Compound & Symmetry & System & Functional & Remark & Volume [Å³/atom] & experiment \\
\hline
MgZrTe2 & #194 & - & MS2 & - & 24.8 & - \\
BeZnSeTe & #25 & - & DFT-HSE06 & - & 22.7 & - \\
lutetium disilicide & #141 & - & DFT-PBEsol & - & 17.9 & LuSi2 (P6/mmm): volume = 16.44 Å³/atom (diffraction) \\
Pb2Hg2ZnTe5 & I-4m2 & - & AM05 & - & 38.5 & - \\
ScWCo & #74 & - & MACE-MPA-0 (machine-learned potential) & - & 15.9 & - \\
MoCo2NiSi5 & #8 & - & DFT-PBEsol & - & 13.1 & - \\
Ag2UO4 & #139 & - & SevenNet-0 (machine-learned potential) & - & 15.9 & - \\
Pd2InPb3 & #42 & - & DFT-HSE06 & - & 22.7 & - \\
lead thiosilicate & #11 & - & DFT-PBEsol & - & 23.6 & Pb2SiS4 (P21/c): volume = 24.43 Å³/atom (diffraction) \\
PtNi2Ga & I-4m2 & at 10 GPa & DFT-r2SCAN & - & 12.0 & - \\
CrW3C2N2 & P3m1 & - & DFT-HSE06 & - & 9.6 & - \\
Cd3ZnTe2Se2 & #1 & - & PET-OMAD-S (machine-learned potential) & - & 29.4 & - \\
CaTaNO2 & P4/mmm & - & SCAN & - & 12.7 & - \\
Y4Zn3Ga & R-3m & - & DFT-PBEsol & - & 21.9 & - \\
NiAlCl6 & #12 & - & rev-vdW-DF2 & - & 21.3 & - \\
Mn3Pt4Ni4 & #71 & -1.5% (001) biaxial strain & SevenNet-l3i5 (machine-learned potential) & not the ground state; doubtful: it relaxed to a cell whose proportions differ from the given one's by over 8% & 13.2 & - \\
In2AlAs2Sb & #164 & -1.5% (0001) biaxial strain & r2SCAN+D4 & - & 22.4 & - \\
SnZrSe4 & #12 & - & rev-vdW-DF2 & - & 26.4 & - \\
orthorhombic silicon disulfide & #72 & uniaxial [001] strain of +1% & r2SCAN+D3(BJ) & - & 24.3 & unstrained SiS2 (Ibam): volume = 24.96 Å³/atom (diffraction) \\
CaGe4O9 & #5 & +1% (010) biaxial strain & DFT-PBEsol & - & 12.2 & - \\
TiCu2Al & #194 & -0.75% (0001) biaxial strain & r2SCAN-L & - & 13.9 & unstrained TiCu2Al (Fm-3m): volume = 13.66 Å³/atom (diffraction) \\
ZnBi2 & P6/mmm & - & PBEsol+SOC & - & 28.1 & - \\
SrPbSnO4 & #63 & - & DFT-PBEsol & - & 14.9 & - \\
ordered Ga0.25Al0.75As & #160 & -2% (0001) biaxial strain & CHGNet 0.3.0 (machine-learned potential) & - & 23.3 & - \\
Ta & Fm-3m & - & spline MEAM (force field) & - & 19.5 & Ta (P-421m): volume = 18.44 Å³/atom (295 K, diffraction) \\
Ba2AgIn4Al3 & #115 & - & DFT (LDA) & - & 24.9 & - \\
Ag3Cu3Ga2 & Pmmm & - & DFT (LDA) & - & 13.9 & - \\
SrCu3Ge4O12 & #204 & +1% (001) biaxial strain & DFT-PBEsol & - & 9.8 & - \\
RbSbF4 & C2 & - & DFT-PBEsol & - & 19.4 & - \\
VSSe & #186 & - & r2SCAN+rVV10 & not the ground state; doubtful & 18.6 & - \\
NbW2MoS8 & #156 & - & rVV10 & - & 18.9 & - \\
Cd5SSeTe3 & #160 & +4.5% (0001) biaxial strain & DFT-PBEsol & - & 32.6 & - \\